Simulation summary

1. WZ GaAs, -0.5% biaxial strain parallel to (11-20): MS1 E<sub>strained</sub> − E<sub>unstrained</sub> 0.518 meV per atom, average in-plane stress (tensile positive) -0.807 GPa
2. HfRuIrAl [F-43m], +2% uniaxial strain along [111]: MACE-MPA-0 (machine-learned potential) (remark: without LO-TO splitting) highest phonon wavenumber at q = 0 (without LO–TO splitting) 290 1/cm
3. cesium thallium indium iodide (Cs<sub>2</sub>TlInI<sub>4</sub>) [#10]: hybrid DFT (HSE06) density 4.396 g/cm^3, nearest-neighbor distance averaged over all atoms 3.660 Å, lattice parameter a 9.108 Å, b-axis length 5.260 Å, lattice parameter c 9.135 Å, angle between the a and c axes of the conventional cell 109.4 °
4. yttrium indium sulfide (Y<sub>3</sub>InS<sub>6</sub>) [#146]: DFT (LDA) calculated lowest direct bandgap 1.973 eV
5. RbCu4P3 [R-3m]: hybrid DFT (HSE06) calculated E<sub>gap</sub> 0.00 eV
6. KBrF<sub>2</sub> [#166]: PET-MAD-S 1.6 (machine-learned potential) cell volume per atom 24.1 Å3/atom
7. Ag<sub>2</sub>SnSe<sub>2</sub>Te [#36]: DFT (r2SCAN) cell volume per atom 29.8 Å3/atom
8. KCoO2 [P4/nmm], +2% biaxial strain in the (001) plane: r2SCAN+rVV10 (remark: not the ground state) cell volume per atom 14.5 Å3/atom [measured: unstrained KCoO2 (P4/nmm): volume 14.36 Å³/atom (diffraction)]
9. chalcopyrite-type ZnSiP<sub>2</sub>: PET-OMat-S (machine-learned potential) cell volume per atom 19.3 Å3/atom
10. scandium palladium phosphide (ScPdP) [#216]: WC calculated E<sub>gap</sub> 0.61 eV
11. magnesium mercury zinc telluride (Mg<sub>2</sub>Hg<sub>3</sub>Zn<sub>3</sub>Te<sub>8</sub>) [#156]: DFT-PBEsol (remark: doubtful) lattice thermal conductivity κ<sub>L</sub> along c at room temperature 0.955 W/mK
12. SrTeSO<sub>6</sub> [#146]: rVV10 formation energy -1.43 eV/atom
13. TlMgInI<sub>2</sub>Br<sub>4</sub> [#5]: DFT-PBEsol wavenumber of the lowest-lying optical phonon at the Brillouin zone centre (negative if imaginary) 26.01 1/cm, ⟨ε<sub>∞</sub>⟩ 4.444, isotropically averaged refractive index n(λ → ∞) 2.108
14. RuCuBi2O6 [R3]: optPBE-vdW (remark: not the ground state) magnetic moment 0.29 μB/atom
15. magnesium zirconium titanium oxide (MgZrTiO<sub>5</sub>) [#36], at 4 gigapascals: rigid-ion Morse (force field) cell volume per atom 12.4 Å3/atom
16. Ti3Cu4 [I4/mmm], +2% biaxial strain in the (001) plane, other dimensions held: DFT-PBEsol wavenumber of the lowest-lying optical phonon at the Brillouin zone centre (negative if imaginary) 110.2 1/cm
17. Ge<sub>3</sub>Si [#12]: optB86b-vdW (remark: doubtful: it includes the strain energy of another functional's geometry) formation energy 0.03 eV/atom
18. lanthanum gallium silicide (LaGaSi<sub>2</sub>) [#164]: hybrid DFT (HSE06) (remark: without LO-TO splitting) highest phonon wavenumber at q = 0 (without LO–TO splitting) 331 1/cm
19. nickel rhenium oxide (NiRe<sub>2</sub>O<sub>8</sub>) [#164], +1% biaxial strain parallel to (0001): r2SCAN+rVV10 calculated E<sub>gap</sub> 2.92 eV
20. yttrium indium sulfide (YInS<sub>2</sub>) [#160]: DFT (r2SCAN) hole effective mass m<sub>h</sub>* harmonically averaged over directions 0.348 m₀
21. cadmium manganese sulfide (Cd<sub>2</sub>MnS<sub>3</sub>) [#186], +3% biaxial strain parallel to (11-20): DFT-PBEsol (remark: not the ground state) largest local spin magnetic moment μ<sub>spin</sub> 4.279 μ_B, E<sub>strained</sub> − E<sub>unstrained</sub> 10.90 meV per atom, average in-plane stress (tensile positive) 2.547 GPa
22. Li<sub>3</sub>PSe<sub>4</sub> [#215]: DFT-PBEsol (remark: without LO-TO splitting) highest phonon wavenumber at q = 0 (without LO–TO splitting) 462 1/cm
23. YCuOTe [P4/nmm], at 5 GPa: DFT-PBEsol cell volume per atom 17.0 Å3/atom
24. magnesium silver indium selenide (MgAgInSe<sub>3</sub>) [#8]: MACE-MPA-0 (machine-learned potential) wavenumber of the lowest-lying optical phonon at the Brillouin zone centre (negative if imaginary) 33.37 1/cm
25. AgCd2Ga [R3m]: DFT-PBEsol (remark: without LO-TO splitting) highest phonon wavenumber at q = 0 (without LO–TO splitting) 172 1/cm
26. lanthanum scandium indium nitride (LaSc<sub>2</sub>InN<sub>4</sub>) [#123]: PET-MAD-S 1.6 (machine-learned potential) (remark: without LO-TO splitting) highest phonon wavenumber at q = 0 (without LO–TO splitting) 543 1/cm
27. Cs<sub>2</sub>SrMnI<sub>2</sub>Br<sub>4</sub> [#139]: HSEsol calculated E<sub>gap</sub> 4.45 eV
28. FeNi<sub>5</sub> intermetallic [#123]: r2SCAN-L formation energy -0.02 eV/atom
29. cadmium mercury zinc selenide (CdHgZnSe<sub>3</sub>) [#8]: r2SCAN+D3(BJ) cell volume per atom 26.5 Å3/atom
30. hafnium nickel silicide (HfNi<sub>2</sub>Si<sub>2</sub>) [#139], at 10 gigapascals: HSEsol average DOS within approximately ±0.2 eV of the Fermi level 0.329 states/eV per atom
31. InAl<sub>4</sub>Sb<sub>3</sub>As<sub>2</sub> [#119]: DFT (LDA) hole effective mass m<sub>h</sub>* harmonically averaged over directions 0.159 m₀, arithmetic mean of the Voigt and Reuss shear moduli 31.06 GPa, Hill-averaged Young's modulus 79.48 GPa, elastic constant C<sub>11</sub> 108.3 GPa, elastic constant C<sub>12</sub> 26.64 GPa
32. CuSn<sub>2</sub> intermetallic [#58]: rev-vdW-DF2 average DOS within approximately ±0.2 eV of the Fermi level 0.368 states/eV per atom